Calculated properties

NbAs (I41md), on the lattice of NbP by r2SCAN meta-GGA -> GH 113.1 GPa, E_Hill 296.0 GPa, C11 402.8 GPa, C12 229.4 GPa, C13 191.7 GPa, C33 315.6 GPa
FeNiPBr, two-dimensional (2D) nanosheet, uniaxial ΔL/L0 = +1.6% along the in-plane direction orthogonal to a shortest lattice vector by DFT (PBEsol) (remark: doubtful) -> WF 4.77 eV
CuMn2AsSe4 (Cm) by MACE-MPA-0+D3(BJ) (machine-learned potential) -> volume per atom 22.7 A^3/atom
PdCdMg4As4 (Pm) by DFT (PBEsol) -> DOS within ~0.2 eV of EF 0.296 states/eV per atom
Sb4N3F3 (C2/m) by DFT (PBEsol) -> density ρ 6.430 g cm⁻³, mean NN distance 2.179 angstrom, cell parameter along the b axis 3.489 angstrom, unit cell dimension c 9.329 angstrom, cell angle beta (conventional cell) 132.3 °, first-shell ⟨d⟩ at the Sb site 2.237 angstrom
tantalum phosphide (P-6m2) by PET-OMat-S (machine-learned potential) -> C44 192.6 GPa, Poisson's ratio (Hill) 0.236, polycrystalline longitudinal elastic wave velocity vl 5.755 km/s, polycrystalline shear wave velocity 3.381 km/s, θD from elastic constants 443.4 K
MoW2N3 (Amm2), -3% equibiaxial strain in (010) by DFT (PBE) (remark: doubtful) -> elastic strain energy 46.68 meV atom⁻¹
NbZrN2 (Imma) by r2SCAN meta-GGA -> heat of formation -1.57 eV atom⁻¹
Ni6Ba4SO16 (Fmm2) by PBE+U -> net magnetic moment μ 0.00 μB/atom
PdFeMn (I4mm), +2.4% shear, axes [001] and [100] by DFT (PBE) -> DOS within ~0.4 eV of EF 1.152 states/eV per atom, elastic strain energy 2.368 meV atom⁻¹, shear stress component 2.393 GPa
PbGeSi4N8 (F-43m) by DFT (PBEsol) -> B0 247 GPa
MgCuSe2 (R3m) by r2SCAN meta-GGA -> DOS within ~0.2 eV of EF 0.582 states/eV per atom, mean Fermi velocity ⟨vF⟩ 3.593 10⁵ m/s
Hf2CN (P4/mmm) by DFT (PBE) -> DOS within ~0.2 eV of EF 0.220 states/eV per atom, mean Fermi velocity ⟨vF⟩ 8.964 10⁵ m/s
NbYCd2O6 (Cc) by DFT (PBE) -> calculated lowest direct band-gap energy E_dir 2.715 eV
HgAuNi6 (P-6m2) by DFT (PBEsol) -> a 5.200 angstrom, unit cell dimension c 4.216 angstrom, density ρ 12.61 g cm⁻³, mean NN distance 2.496 angstrom, shortest Ni–neighbor distance in the first coordination shell 2.431 angstrom, longest Ni–neighbour distance in the first coordination sphere 2.769 angstrom
niobium phosphide (I41md), [001] axis strained uniaxially by +3% by PET-MAD-S 1.6 (machine-learned potential) -> volume per atom 16.2 A^3/atom
Mg2GeTiO6 (Cc) by MS2 (remark: doubtful: it includes the strain energy of another functional's geometry) -> heat of formation -2.53 eV atom⁻¹
B2NP (P-6m2) by DFT-LDA -> B0 95 GPa
Al7GaAs4Sb4 (Cm), (100) in-plane biaxial strain of +3%, no out-of-plane cell relaxation by HSE06@PBE -> calculated lowest direct band-gap energy E_dir 0.915 eV
GaAlNP (R3m), at 8 GPa by DFT (PBE) -> volume per atom 14.9 A^3/atom
layered lithium cobalt oxide, -1.5% equibiaxial strain in (11-20) by HSEsol -> calculated lowest direct band-gap energy E_dir 4.211 eV
SnCdCs2Br5Cl (Amm2) by revPBE -> calculated E_gap 0.60 eV
boron nitride (Fmm2), [010] axis strained uniaxially by +1% by rev-vdW-DF2 -> volume per atom 9.0 A^3/atom [experiment: unstrained BN (F-43m): volume = 5.91 Å³/atom (diffraction)]
Lu2BeP2S (P-6m2) by r2SCAN meta-GGA -> CBM effective mass 0.57 m_e